First-principles data

Formula & Symmetry & Case & experiment & Theory & Remark & Result \\
\hline
LiYCo$_{2}$Al$_{2}$ & No. 44 & - & - & r2SCAN meta-GGA & - & compression modulus 87 GPa \\
Ni$_{2}$Sn$_{3}$O$_{8}$ & No. 166 & start: HSE06 & - & spin-polarised G0W0@HSE06 (with r2SCAN+U's spin-orbit coupling added) & - & G0W0(HSE06) quasiparticle gap including SOC 4.90 eV; conduction band edge spin splitting (HSE06+G0W0 with SOC) 0.00 eV; separation between the CBM and the lowest empty d state in spin-orbit-corrected one-shot GW starting from HSE06 1.13 eV \\
Cs$_{2}$CuGaCl$_{6}$ & No. 225 & (311) surface plane & - & r2SCAN meta-GGA & perhaps lowered by a distortion & specific surface energy 0.1 J m-2 \\
YMnO$_{2}$(BO$_{3}$) & No. 158 & - & - & r2SCAN+U & the magnetic order is undecided & magnetic moment 0.4 Bohr magnetons per atom \\
potassium sodium hexafluorosilicate & No. 150 & - & - & r2SCAN meta-GGA & - & computed direct gap E$_{g}$^dir 7.90 eV \\
Mn4TiTc3O12 & R3c & - & - & r2SCAN+U & - & maximum local magnetic moment 4.13 μ_B; J$_{s}$ 0.00 T; energy of the lowest non-ferromagnetic order relative to the ferromagnetic state -130 meV per magnetic atom \\
Sr3SnSe4 & Pm-3m & - & - & r2SCAN+rVV10 & - & cell volume per atom 30 Å³ per atom \\
Li14MgNi3N6 & P31m & - & - & r2SCAN meta-GGA & - & density 2.42 g/cc; ΔE vs. competing phases 60 meV/atom; cohesive energy of the solid 3.18 eV/atom; D(E$_{F}$) 0.25 per eV per atom \\
Ru$_{7}$B$_{3}$ & No. 186 & - & band gap = 0 eV (a metal, no gap) & r2SCAN+DMFT at 600 K with a fixed double counting, paramagnetic & - & gap in the paramagnetic DMFT spectral function 0.0 eV; ratio of the DMFT effective mass to the band mass 1.17; linear specific-heat coefficient γ (DMFT, per f.u.) 25.0 mJ/(mol K²); maximum instantaneous local moment along a single axis (DMFT) 1.55 μ_B; DMFT long-time local moment along one axis in the paramagnetic state, maximum over sites 0.13 μ_B \\
BaHfTe$_{2}$ & No. 194 & - & - & r2SCAN meta-GGA & - & cell volume per atom 32 Å³ per atom \\
Ba3Mn2IrO9 & R-3m & - & - & r2SCAN+U & - & magnetic moment 0.0 Bohr magnetons per atom \\
Hf$_{3}$O$_{4}$ & No. 11 & - & - & r2SCAN meta-GGA & - & computed band-gap energy 0.0 eV \\
Ni$_{5}$Zn & No. 189 & - & - & r2SCAN meta-GGA & - & density 9.15 g/cc; ΔE vs. competing phases 52 meV/atom; cohesive energy of the solid 4.16 eV/atom; D(E$_{F}$) 1.34 per eV per atom \\
Ru$_{3}$WO$_{8}$ & No. 71 & - & - & r2SCAN meta-GGA & - & magnetic moment 0.0 Bohr magnetons per atom \\
Y15Fe4ScTa4O40 & Pm & - & - & r2SCAN+U & - & magnetic moment 0.0 Bohr magnetons per atom \\
iron diantimonide & No. 58 & - & - & r2SCAN meta-GGA & - & maximum local magnetic moment 2.03 μ_B; J$_{s}$ 0.00 T; Fermi-level spin polarization magnitude 0.00 %; energy of the lowest non-ferromagnetic order relative to the ferromagnetic state -12 meV per magnetic atom \\